Computed values

cesium hexafluorophosphate (CsPF6) [#166] was studied in r2SCAN+rVV10 (remark: without LO-TO splitting), where its maximum zone-center phonon frequency (no LO-TO splitting) equals 811 cm^-1.
CdAsO2Cl [#1] was studied in HSE06+D3 (remark: without LO-TO splitting), where its maximum zone-center phonon frequency (no LO-TO splitting) equals 771 cm^-1.
Within hybrid DFT (HSE06), BiB2AsO6 [P21] (remark: without LO-TO splitting) is found to have a maximum zone-center phonon frequency (no LO-TO splitting) of 1409 cm^-1.
Within DFT (r2SCAN), Li2ZnSiS4 [#82] (remark: without LO-TO splitting) is found to have a maximum zone-center phonon frequency (no LO-TO splitting) of 510 cm^-1.
Within DFT (r2SCAN), hafnium silicate (HfSiO4) [#141] (remark: without LO-TO splitting) is found to have a maximum zone-center phonon frequency (no LO-TO splitting) of 1026 cm^-1. Experimentally, HfSiO4 (I41/amd) has a highest zone-centre phonon of 1018 cm⁻¹ (Raman spectroscopy).
Within DFT (r2SCAN), K2Sr(O2)2 [#72] (remark: without LO-TO splitting) is found to have a maximum zone-center phonon frequency (no LO-TO splitting) of 834 cm^-1.
Sr5NbN5 [Pbcm] was studied in hybrid DFT (HSE06) (remark: without LO-TO splitting), where its maximum zone-center phonon frequency (no LO-TO splitting) equals 793 cm^-1.
Cs2KP [#194] was studied in r2SCAN+rVV10 (remark: without LO-TO splitting), where its maximum zone-center phonon frequency (no LO-TO splitting) equals 159 cm^-1.
Within hybrid DFT (HSE06), CsLuBiF7 [#63] (remark: without LO-TO splitting) is found to have a maximum zone-center phonon frequency (no LO-TO splitting) of 515 cm^-1.
Within DFT (r2SCAN), Li2MgSiO4 [I-42m] (remark: without LO-TO splitting) is found to have a maximum zone-center phonon frequency (no LO-TO splitting) of 880 cm^-1.
Within DFT (r2SCAN), Sc2Hf5O13 [#1] (remark: without LO-TO splitting) is found to have a maximum zone-center phonon frequency (no LO-TO splitting) of 740 cm^-1.
Within r2SCAN+rVV10, Cs3(OH)3·2H2O [Amm2] (remark: without LO-TO splitting) is found to have a maximum zone-center phonon frequency (no LO-TO splitting) of 3752 cm^-1.